When Ca₂O₆SnZr (No. 225) is calculated with DFT-LDA, the calculated minimum direct band gap is 3.951 eV.

We ran Stillinger-Weber (force field) on CdZnS2 (P3m1) (on the lattice of CdZnSe2) (remark: without LO-TO splitting) and found that its highest Γ-point phonon frequency is 393 cm^-1.

We ran SCAN on ordered AlP₀.₅Sb₀.₅ (No. 160) (remark: doubtful: it includes the strain energy of another functional's geometry) and found that its formation energy is -0.4 eV atom⁻¹.

When palladium diselenide (No. 194) is calculated with vdW-DF-C09, the atomic volume is 20 Å3/atom. When PdSe2 (Pbca) is measured, the volume is 21.20 Å³/atom (diffraction).

When C₄Fe₃ (No. 227) is calculated with DFT (PBEsol), the density is 5.568 g/cm^3, the average nearest-neighbor distance is 1.840 angstrom, the unit cell dimension a is 8.012 angstrom and the mean C-site bond distance (CN = 4) is 1.927 angstrom.

When a sheet of Bi2SSeTe (-0.75% biaxial strain in its plane) is calculated with HSE03 (remark: doubtful), the ionization energy is 6.2 eV.

When ordered Mg₀.₅Zn₀.₅O (No. 166) ((0001) plane strained biaxially by +1%) is calculated with rigid-ion Morse (force field), the elastic strain energy is 2.088 meV/atom and the average in-plane normal stress (+ tensile, − compressive) is 3.541 GPa.

When C₂N₂Se₂Sr (No. 15) (lattice fixed to that of SrC₂N₂S₂) is calculated with DFT (PBEsol), the calculated Eg is 3.1 eV.

We ran DFT-LDA on SnSi4C5 (R3m) (+2.4% biaxial strain in the (10-10) plane) (remark: doubtful) and found that its elastic strain energy is 19.13 meV/atom.

When ordered NaTa₀.₅Nb₀.₅O₃ (No. 123) (under 12 GPa pressure) is calculated with PET-OMat-S (machine-learned potential), the atomic volume is 12 Å3/atom.

When Ba2ZrTiO6 (Amm2) (+2% biaxial strain in the (100) plane, other dimensions held) is calculated with HSEsol, the calculated minimum direct band gap is 4.780 eV.

When GeN₄Si₂ (No. 1) (-0.5% uniaxial deformation along [010]) is calculated with DFT (PBEsol), the longest N–X distance (X = first-shell neighbor) is 1.856 angstrom and the average lateral strain is 0.126 %.